Simulation summary

| compound | space group | case | functional | remark | result | lab value |
|---|---|---|---|---|---|---|
| InGaZnO4 | R3m | -1.5% uniaxial strain along [11-20] | PBEsol | without LO-TO splitting | highest phonon wavenumber at q = 0 (without LO–TO splitting) 626 1/cm | - |
| ZnAgSr2 | Fm-3m | - | PBEsol | - | Θ_D (elastic) 200.5 K | - |
| YAl3N4 | I-42m | - | DD-r2SCANH+SOC | - | calculated E_g 4.34 eV | - |
| Ti2HfO | Cmmm | - | MACE-MPA-0 (machine-learned potential) | - | bulk modulus 175 GPa | - |
| Al2Cs2As2S | C2/m | - | r2SCAN | - | average of the 3 shortest interatomic distances from the As site 2.504 Å | - |
| Li2BaTiO4 | I-42m | - | PBEsol+D3(BJ) | - | heat of formation -2.77 eV atom⁻¹ | - |
| Pt4MoZr | Pmmm | - | PBEsol | without LO-TO splitting | highest phonon wavenumber at q = 0 (without LO–TO splitting) 214 1/cm | - |
| BiP5 | Cm | - | HSE06+D3(BJ) | - | calculated E_g 0.64 eV | - |
| CoRhBaAs2 | I-4m2 | - | PET-OMat-S (machine-learned potential) | - | elastic stiffness coefficient c44 31.18 GPa; Poisson's ratio ν_H in the Hill approximation 0.315; longitudinal sound velocity v_l (polycrystalline) 3.698 km/s; shear sound speed (polycrystalline) 1.923 km/s; Θ_D (elastic) 232.2 K | - |
| Cu2MgSiSe4 | I-42m | - | HISS | - | cell volume per atom 22.0 A^3/atom | Cu2MgSiSe4 (Pmn21): volume 21.98 Å³/atom (293 K, diffraction) |
| Nb2NaCsO6 | Pm | - | r2SCAN | - | mean electronic dielectric constant ε_∞ 3.978; static refractive index n(0) averaged over directions 1.995 | - |
| Zn2MgSr | R-3m | on the lattice of SrMgCu2 | r2SCAN | - | wavenumber of the lowest-lying optical phonon at the Brillouin zone centre (negative if imaginary) 93.72 1/cm; e-ph resistivity at 300 K (I ∥ ab) 13.85 uOhm cm; ρ_ph(300 K) along c 36.09 uOhm cm; λ_e-ph 0.452; electron mean free path at 300 K 7.579 nm | - |
| MgHg2PbS4 | I-4 | - | HSE06 | - | calculated E_g 2.07 eV | - |
| WV2 | C2/m | - | vdW-DF3-opt2 | - | cell volume per atom 14.0 A^3/atom | - |
| W2GaAlY2O12 | P-3 | on the lattice of Sc2AlGaW2O12 | r2SCAN+D3(BJ)-ATM | - | mean electronic dielectric constant ε_∞ 4.541; static refractive index n(0) averaged over directions 2.131; optical birefringence (extraordinary minus ordinary) -0.059 | - |
| Hg4S2SeTe | I-42m | on the lattice of Cd4S2SeTe | AM05 | - | calculated E_g 0.00 eV | - |